| compound | space group | system | functional | remark | result | expt. |
|---|---|---|---|---|---|---|
| ZnSiN2 (zinc silicon nitride) | P3m1 | - | DFT-PBE | - | bulk modulus 166 GPa | - |
| ThCoAl4 | Cmcm | - | DFT-r2SCAN | - | energy of formation -0.48 eV/atom | - |
| L10 NiCu | P4/mmm | +3% uniaxial strain along [100] | DFT-r2SCAN | - | volume 11.0 Å³/atom | - |
| NaMnO2 | P-1 | -3% biaxial strain in the (001) plane | MACE-MPA-0+D3(BJ) (machine-learned potential) | - | energy relative to the unstrained cell 21.14 meV/atom; mean in-plane stress, positive in tension -10.80 GPa | - |
| NiCoFe6 | Amm2 | - | DFT-r2SCAN | - | density of states within about 0.2 eV of the Fermi level 0.599 states/eV per atom; spin polarisation near the Fermi level -58.93 %; largest spin moment on one atom 2.777 μB | - |
| TaNb2C3 | P2/m | on the lattice of TaNb2N3 | DFT-r2SCAN | - | mean distance to the nearest neighbour 2.198 Å; mean distance from the C site to its 6 nearest neighbours 2.205 Å | - |
| InScAl2N4 | P2/m | +2.4% uniaxial strain along [001] | DFT-r2SCAN | - | longest distance from Al to its first shell of neighbours 2.123 Å; mean transverse strain -0.483 % | - |
| SnSiGe2 | P3m1 | +3% uniaxial strain along [11-20] | DFT-PBE | - | density of states within about 0.2 eV of the Fermi level 0.057 states/eV per atom | - |
| Cd2ZnCl6 | P-3m1 | +3% uniaxial strain along [11-20] | GLLB-SC | - | mean electron mass 0.43 m_e | - |
| ZnPbSSe | P3m1 | - | PET-MAD-S 1.6 (machine-learned potential) | without LO-TO splitting | top optical phonon 319 cm-1 | - |
| high quartz (silica) | - | -1% biaxial strain in the (10-10) plane | MACE-MPA-0 (machine-learned potential) | - | energy relative to the unstrained cell 1.883 meV/atom; mean in-plane stress, positive in tension -2.159 GPa | - |
| 4H-zinc sulfide | - | - | DFT-PBE | - | volume 20.2 Å³/atom | volume = 19.81 Å³/atom (4-layer polytype, diffraction) |
| SnGe4Si7 | Cm | +2.25% uniaxial strain along [010], other dimensions held | DFT-PBE | doubtful: the gap is so narrow that the bands may be inverted | mean electron mass 0.12 m_e | - |
| InBSb2 | R3m | - | r2SCAN+D4 | doubtful | mean Fermi velocity 4.375 10⁵ m/s | - |
| AsSbSTe2 | - | ultrathin sheet, -1.5% biaxial strain in its plane | LAK | - | energy relative to the unstrained cell 3.972 meV/atom; mean in-plane stress, positive in tension -1.449 N/m | - |
| W2SeTe3 | P3m1 | at 4 GPa | PBE0 | - | calculated band gap 1.41 eV | - |